Crystal & Symmetry & System & Functional & Remark & Result & lab value \\
\hline
CsAgZrF6 & No. 149 & - & r²SCAN & - & unit cell dimension a 6.153 Å; cell parameter along the c axis 6.061 Å & - \\
Li2O & Pnma & Pd substituting for Li (3-fold site), 6.25% Pd & PBEsol & - & unit cell dimension a 5.195 Å; unit cell dimension b 3.093 Å; cell parameter along the c axis 6.096 Å; mean dopant-site bond length (CN = 3) 2.238 Å; ΔV_atom/V_atom 6.973 % & - \\
ThNAt & No. 129 & carbon replacing nitrogen, 1 in 8 & r2SCAN+D3(BJ) & - & unit cell dimension a 4.157 Å; cell parameter along the c axis 9.625 Å; mean dopant-site bond length (CN = 4) 2.399 Å; ΔV_atom/V_atom 0.603 % & - \\
gamma-MoC & P-6m2 & Ag substituting for Mo, 1 in 18 & r²SCAN & - & unit cell dimension a 2.927 Å; cell parameter along the c axis 2.821 Å; mean dopant-site bond length (CN = 6) 2.345 Å; ΔV_atom/V_atom 0.852 % & - \\
grossite (CA2) & - & germanium replacing oxygen (site 1 of 4), 1 in 28 & HSE06 & - & unit cell dimension a 13.18 Å; unit cell dimension b 9.030 Å; cell parameter along the c axis 5.355 Å; mean dopant-site bond length (CN = 2) 2.315 Å; ΔV_atom/V_atom 3.807 % & - \\
TiCo2Pt & P4/mmm & - & r²SCAN & doubtful: a missing or small moment may come from starting with too little spin, or none & unit cell dimension a 3.704 Å; cell parameter along the c axis 3.626 Å & - \\
YAuSi & No. 194 & - & r²SCAN & - & unit cell dimension a 4.251 Å; cell parameter along the c axis 7.927 Å & - \\
BaLaAlS4 & No. 11 & - & r²SCAN & - & unit cell dimension a 6.697 Å; unit cell dimension b 6.716 Å; cell parameter along the c axis 8.555 Å & - \\
Sc4Ru2PdGa & R-3m & Ag substituting for Ru, 1 in 8 & r²SCAN & - & unit cell dimension a 4.608 Å; cell parameter along the c axis 22.70 Å; mean dopant-site bond length (CN = 8) 2.892 Å; ΔV_atom/V_atom 1.438 % & - \\
MgZn3W4O16 & No. 3 & sulfur replacing oxygen (site 8 of 8), 1 in 32 & HSE06 & - & unit cell dimension a 6.777 Å; unit cell dimension b 5.870 Å; cell parameter along the c axis 6.896 Å; avg. dopant–NN distance 2.232 Å; ΔV_atom/V_atom 3.713 % & - \\
AuSbTe & No. 15 & phosphorus replacing tellurium, 1 in 12 & r²SCAN & - & unit cell dimension a 11.99 Å; unit cell dimension b 4.735 Å; cell parameter along the c axis 12.51 Å; mean dopant-site bond length (CN = 6) 3.081 Å; ΔV_atom/V_atom -1.581 % & - \\
ordered GaTe0.375Se0.625 & No. 6 & - & r2SCAN+D3(BJ) & - & unit cell dimension a 6.720 Å; unit cell dimension b 3.884 Å; cell parameter along the c axis 16.41 Å & - \\
Ba2HgS3 & Pnma & - & r²SCAN & - & unit cell dimension a 8.980 Å; unit cell dimension b 4.374 Å; cell parameter along the c axis 17.40 Å & - \\
Ba3Fe3Si2TaO14 & No. 150 & - & r²SCAN & not the ground state & unit cell dimension a 8.581 Å; cell parameter along the c axis 5.238 Å & a = 8.523, c = 5.235 Å (295 K, X-ray powder diffraction) \\
PdNi4Cu3 & P2/c & Au substituting for Cu (site 1 of 2), 1 in 12 & r²SCAN & - & unit cell dimension a 4.382 Å; unit cell dimension b 5.174 Å; cell parameter along the c axis 8.415 Å; mean dopant-site bond length (CN = 12) 2.607 Å; ΔV_atom/V_atom 1.955 % & - \\
Co4NiCu & No. 156 & - & r²SCAN & - & unit cell dimension a 2.473 Å; cell parameter along the c axis 24.39 Å & - \\
Si2N2O (disilicon dinitride oxide) & No. 36 & antimony replacing oxygen, 8.33% Sb & HSE06 & - & unit cell dimension a 9.053 Å; unit cell dimension b 5.512 Å; cell parameter along the c axis 4.855 Å; mean dopant-site bond length (CN = 2) 2.426 Å; ΔV_atom/V_atom 1.876 % & - \\
Co2PdAl3 & No. 123 & - & r²SCAN & - & unit cell dimension a 2.806 Å; cell parameter along the c axis 9.347 Å; D_calc 6.887 g/cm^3; average distance from each atom to its closest neighbor 2.490 Å; closest atom–atom distance 2.455 Å & - \\
PtNiAl3 & No. 156 & iron replacing platinum, 1 in 6 & r²SCAN & - & unit cell dimension a 4.095 Å; cell parameter along the c axis 5.018 Å; mean dopant-site bond length (CN = 11) 2.543 Å; ΔV_atom/V_atom -1.311 % & - \\
Ga4Al4P7As & Cm & - & r²SCAN & - & unit cell dimension a 14.41 Å; unit cell dimension b 3.873 Å; cell parameter along the c axis 13.41 Å & - \\
cabriite (Pd2CuSn) & - & gold replacing palladium (site 3 of 5), 6.25% Au & r²SCAN & - & unit cell dimension a 3.975 Å; unit cell dimension b 7.841 Å; cell parameter along the c axis 7.960 Å; mean dopant-site bond length (CN = 12) 2.847 Å; ΔV_atom/V_atom 0.689 % & - \\
CaIrInGa2Al & No. 51 & - & r²SCAN & - & unit cell dimension a 7.845 Å; unit cell dimension b 4.146 Å; cell parameter along the c axis 7.149 Å & - \\
Ca2Pt3PdSi4 & No. 21 & - & r²SCAN & - & unit cell dimension a 5.938 Å; unit cell dimension b 5.941 Å; cell parameter along the c axis 9.851 Å & - \\
InAu2Sb & No. 187 & - & r²SCAN & - & unit cell dimension a 4.349 Å; cell parameter along the c axis 5.592 Å; D_calc 11.43 g/cm^3; average distance from each atom to its closest neighbor 2.824 Å; closest atom–atom distance 2.775 Å & - \\
cubic rubidium lead tribromide & No. 221 & - & HSE06 & - & unit cell dimension a 5.941 Å; D_calc 4.215 g/cm^3; average distance from each atom to its closest neighbor 3.217 Å; average bond length from Rb to its 12 closest atoms 4.201 Å & - \\
BaMg2AgIn & I4mm & - & r²SCAN & - & unit cell dimension a 4.723 Å; cell parameter along the c axis 12.74 Å & - \\
NpIrSn & P-62m & Bi substituting for Sn, 1 in 9 & PBEsol & - & unit cell dimension a 7.335 Å; cell parameter along the c axis 3.972 Å; mean dopant-site bond length (CN = 4) 2.817 Å; ΔV_atom/V_atom 0.793 % & - \\
CaScAuTe3 & No. 11 & - & PBEsol & - & unit cell dimension a 7.974 Å; unit cell dimension b 4.115 Å; cell parameter along the c axis 9.879 Å & - \\
Ta3WO6 & No. 146 & niobium replacing tantalum (site 3 of 3), 1 in 12 & r²SCAN & - & unit cell dimension a 4.842 Å; cell parameter along the c axis 16.77 Å; mean dopant-site bond length (CN = 6) 2.185 Å; ΔV_atom/V_atom 0.851 % & - \\
K2Cd3SnP4 & No. 1 & - & r²SCAN & - & unit cell dimension a 4.313 Å; unit cell dimension b 7.497 Å; cell parameter along the c axis 9.143 Å & - \\
Cs5CuO2Te & No. 123 & - & r²SCAN & - & unit cell dimension a 5.973 Å; cell parameter along the c axis 9.538 Å & - \\
Au12Ge & No. 204 & copper replacing gold, 8.33% Cu & r²SCAN & - & unit cell dimension a 7.690 Å; mean dopant-site bond length (CN = 11) 2.820 Å; ΔV_atom/V_atom -2.227 % & - \\